Calculated properties

formula & space group & system & functional & V/N [Å³/atom] & experiment \\
\hline
trigonal In$_3$P$_2$As & P3m1 & - & DFT (PBEsol) & 26.3 & - \\
monoclinic lithium iridate & C2/m & +2% uniaxial strain along [001] & vdW-DF-cx & 13.0 & - \\
hexagonal PbFCl & P6$_3$/mmc & -1% uniaxial strain along [0001] & DFT (PBE) & 21.8 & unstrained PbFCl (P4/nmm): volume 20.31 Å³/atom (diffraction) \\
cubic titanium & Fm$\bar{3}$m & - & DFT (r2SCAN) & 17.4 & Ti (P63/mmc): volume 17.64 Å³/atom (diffraction) \\